Sr2Ag2PSb in P-6m2 (at 2 GPa) was studied in MACE-MPA-0 (machine-learned potential), where its volume per atom equals 25 Å³ per atom.

LiRhSi2 in P4/nmm was studied in SevenNet-l3i5 (machine-learned potential) (remark: doubtful: the cell is unstable against strain in DFT), where its elastic constant C11 equals 83.16 GPa, its elastic constant C12 equals 106.0 GPa, its elastic constant C13 equals 90.88 GPa, its elastic constant C33 equals 244.2 GPa and its elastic constant C44 equals 28.55 GPa.

Within HSE06+D3(BJ), C10H8N2S in P-1 (at 3 GPa) (remark: without LO-TO splitting) is found to have a highest optical phonon frequency at Γ of 3284 cm⁻¹.

Within r²SCAN, Sc2PbSb in Cmcm is found to have a density of 6.854 g cm⁻³, an average distance from each atom to its closest neighbor of 2.902 Å, an a of 4.242 Å, a unit-cell parameter b of 22.88 Å, a lattice parameter c of 4.183 Å and a mean distance d_avg of the 9 nearest atoms from the Pb site of 3.124 Å.

Sn4AlAu3La2 in P-4m2 was studied in DFT-LDA, where its volume per atom equals 23 Å³ per atom.

Within r²SCAN, Na4HgP2 in R-3m is found to have a volume per atom of 26 Å³ per atom. As measured, it has a volume of 26.32 Å³/atom (diffraction).

Within rSCAN, PdHf5 in Cmmm (remark: doubtful: it includes the strain energy of another functional's geometry) is found to have an enthalpy of formation of -0.1 eV per atom.

chromium(II) sulfide in P6_3/mmc was studied in PBEsol+DMFT (remark: not the ground state), where its highest long-lived on-site d-electron moment in the paramagnetic (PM) phase equals 3.866 Bohr magnetons and its largest equal-time local magnetic moment of any d shell equals 4.013 Bohr magnetons.

PbAg2GeO4 in I222 (at 8 GPa) was studied in DFT-LDA, where its calculated minimum vertical band gap equals 1.121 eV.

Within GW (G0W0@r2SCAN), Pb7SSe5Te in R3m (+3% uniaxial strain along [0001]) is found to have a calculated minimum vertical band gap of 0.785 eV.

Within PET-MAD-S 1.6 (machine-learned potential), InTlLaSbSe4 in P2/m is found to have a volume per atom of 30 Å³ per atom.

Within r²SCAN, NiIrHf in Cmcm is found to have a B_0 of 216 GPa.

Within DFT-LDA, Pb2Zr3HfAs2 in P-6m2 (remark: doubtful: it includes the strain energy of another functional's geometry) is found to have an enthalpy of formation of -0.7 eV per atom.

Within PET-MAD-S 1.6 (machine-learned potential), Mo7Nb3 in C2/m is found to have a lowest zone-center optical phonon frequency (negative if imaginary) of 131.2 cm⁻¹.

Within PET-OMat-S (machine-learned potential), CaLi2AsP in Cm is found to have a S-wave velocity of the polycrystalline material of 3.180 km s⁻¹ and a Debye temperature derived from elastic moduli of 399.5 K.

Within HSE, magnesium chloride in Fm-3m is found to have a calculated minimum vertical band gap of 5.028 eV. In experiments on MgCl2 (R-3m), the band gap is 9.2 eV.